formula  space group  case  functional  remark  result  experiment
alpha-molybdenum trioxide  -  -  DFT (LDA)  -  cell volume per atom 11.9 Å³ per atom  volume 12.68 Å³/atom (293 K, diffraction)
ordered GaTe0.375Se0.375S0.25  Pm  sheared by +6.75% between the [100] and [010] axes  SevenNet-l3i5+D3(BJ) (machine-learned potential)  -  strain energy 6.813 meV/atom; shear stress σs 1.256 GPa  -
Mg14SiBi  Amm2  -1.5% biaxial strain in the (001) plane  DFT (PBE)  -  cell volume per atom 22.4 Å³ per atom  -
ordered WReS1.5Se2.5  P3m1  -  optB88-vdW  -  theoretical bandgap energy 0.00 eV  -
InGa2AlO6  R3  +0.75% biaxial strain in the (0001) plane  MACE-MPA-0 (machine-learned potential)  -  strain energy 1.513 meV/atom; mean in-plane stress (negative in compression) 3.039 GPa  -
ClLiNV  P-6m2  -  DFT (LDA)  -  net magnetization 0.09 Bohr magnetons per atom  -
CdZnSn2O6  R3  -1% uniaxial strain along [11-20]  DFT (LDA)  -  cell volume per atom 11.9 Å³ per atom  -
B2 cobalt monosilicide  -  -  rSCAN  doubtful: it includes the strain energy of another functional's geometry  energy per atom referenced to the P213 structure 160.3 meV/atom  -
LiZnF3  Cmcm  -  WC  -  theoretical direct gap Eg,dir 4.420 eV  -
alpha-Ga2O3  R-3c  -0.75% uniaxial strain along [1-100]  HSE06@PBE  -  theoretical direct gap Eg,dir 4.616 eV  unstrained Ga2O3 (corundum, R-3c): smallest direct gap 5.32 eV
S2SnZn  Pm  -  MACE-MPA-0 (machine-learned potential)  -  cell volume per atom 24.2 Å³ per atom  -
Al2InN4Y  Pmm2  -  AM05  doubtful: it includes the strain energy of another functional's geometry  heat of formation -1.00 eV/atom  -
CuAu-I Ga0.5Al0.5As  -  under biaxial strain of -1.5% in the (001) plane, other dimensions fixed  rSCAN  -  electron effective mass 0.16 m₀  -
CrCsP2Se7  C2  +1% uniaxial deformation along [100], cell otherwise fixed  PBE0  -  theoretical bandgap energy 2.81 eV  -
Rb4Pd3Ni3S8  C2  +2% biaxial strain in the (001) plane  DFT (r2SCAN)  -  electron effective mass 1.12 m₀  -
C2SiW  P3m1  +0.75% (0001) biaxial strain  MACE-MPA-0 (machine-learned potential)  -  strain energy 1.506 meV/atom; mean in-plane stress (negative in compression) 2.743 GPa  -
ordered TiS1.5Se0.5  P3m1  under biaxial strain of -2.4% in the (0001) plane, other dimensions fixed  PBE+D3(BJ)  -  electronic density of states near the Fermi level (within about 0.2 eV) 0.291 states/eV per atom; strain energy 12.20 meV/atom; mean in-plane stress (negative in compression) -4.175 GPa  -
BaO2SSn  P4/mmm  -  MACE-MPA-0 (machine-learned potential)  -  isotropic shear modulus μ (Hill approximation) 47.79 GPa; Hill Young's modulus EH 117.3 GPa; second-order elastic constant C11 156.6 GPa; second-order elastic constant C12 77.91 GPa; second-order elastic constant C13 26.89 GPa; second-order elastic constant C33 102.1 GPa  -
ordered Ge0.25Si0.75O2  P3  -1% (0001) biaxial strain  DFT (PBE)  -  electron effective mass 0.63 m₀  -
Ag2Co3Cu  P3m1  -  EAM (force field)  -  cell volume per atom 13.5 Å³ per atom  -
CaGeMoO6  P312  -  DFT (r2SCAN)  doubtful: it includes the strain energy of another functional's geometry  heat of formation -2.34 eV/atom  -
Mn3Se2Te  P3m1  at the lattice parameters of Cu3Se2Te  DFT (PBEsol)  -  average nearest-neighbour interatomic distance 2.401 Å; Mn-site bond distance averaged over the first neighbor shell 2.463 Å  -
MgS  P63mc  -  HSE06@PBE  -  theoretical direct gap Eg,dir 4.492 eV  -
ordered W0.5Mo0.5Se1.75Te0.25  Cm  -0.75% (100) biaxial strain  HSE06@PBE  -  theoretical bandgap energy 1.35 eV  -
ordered Hf0.5Ti0.5O2  P-42_1m  -  B3LYP  -  theoretical bandgap energy 4.02 eV  Hf0.5Ti0.5O2 (orthorhombic, Pbcn): optical gap 3.42 eV (film, annealed, indirect allowed transition, XPS Hf:Ti 0.38:0.62, optical absorption)
Mo3W4  C2/m  -  DFT (LDA)  -  electronic density of states near the Fermi level (within about 0.2 eV) 0.545 states/eV per atom  -
ordered Mg0.5Zn0.5S0.5Se0.5  P3m1  at p = 1.5 GPa  DFT (r2SCAN)  -  volume strain εV -2.274 %  -
vanadium pentoxide  P-1  +2% (100) biaxial strain  PET-MAD-S 1.6+D3(BJ) (machine-learned potential)  -  cell volume per atom 12.9 Å³ per atom  unstrained V2O5 (Pmmn): volume 12.80 Å³/atom (292 K, diffraction)
Cd5SSe5Zn  Cm  -  HSE06@PBE  -  theoretical bandgap energy 1.46 eV  -
ordered SnGeTe2.25S0.75  P1  [100] axis strained uniaxially by -3%  rVV10  -  distance from S to its farthest first-shell neighbor 2.293 Å; mean lateral strain ε_lat 1.004 %  -
Ag4CGeS6  Cm  -  PET-MAD-S 1.6 (machine-learned potential)  -  cell volume per atom 22.6 Å³ per atom  -
Ru  Fm-3m  -  EAM (force field)  -  cell volume per atom 14.3 Å³ per atom  Ru (P63/mmc): volume 13.55 Å³/atom (diffraction)